Simulation summary

Formula; Symmetry; Case; Functional; Result; lab value
TaNbC; P3m1; -; DFT-PBEsol; volume 13.7 Å³ per atom; -
TiHfNb3Ru5; Pm; -; DFT-PBE; energy of formation -0.43 eV per atom; -
Ge2HfSnO6; P4/mmm; -; DFT-PBE; energy of formation -1.56 eV per atom; -
SnSe; -; nanosheet, biaxial in-plane strain ε = -2%; GLLB-SC; theoretical smallest direct gap 1.313 eV; -
rhombohedral CoNi₂Cu₂; R3m; -; DFT-r2SCAN; "density of states within about 0.2 eV of the Fermi level 0.797 states/eV per atom; spin polarisation near the Fermi level -60.12 %; largest spin moment on one atom 1.968 μB"; -
SnSiO4; C2; +1.5% uniaxial strain along [010], other dimensions held; MACE-MPA-0 (machine-learned potential); "energy relative to the unstrained cell 0.873 meV/atom; uniaxial stress, positive in tension 1.025 GPa"; -
chalcopyrite CuGaSe₂; I4̄2d; -; DFT-PBEsol; "lattice constant a 5.575 Å; lattice constant c 11.08 Å; density 5.617 g/cm³; mean distance to the nearest neighbour 2.397 Å; shortest distance from Ga to its first shell of neighbours 2.434 Å; longest distance from Ga to its first shell of neighbours 2.434 Å"; a = 5.618 Å, density = 5.57 g/cm³ (chalcopyrite, 298 K)
trigonal TiSn₄S₈Se₂; P3m1; -; PET-MAD-S 1.6+D3(BJ) (machine-learned potential); volume 22.8 Å³ per atom; -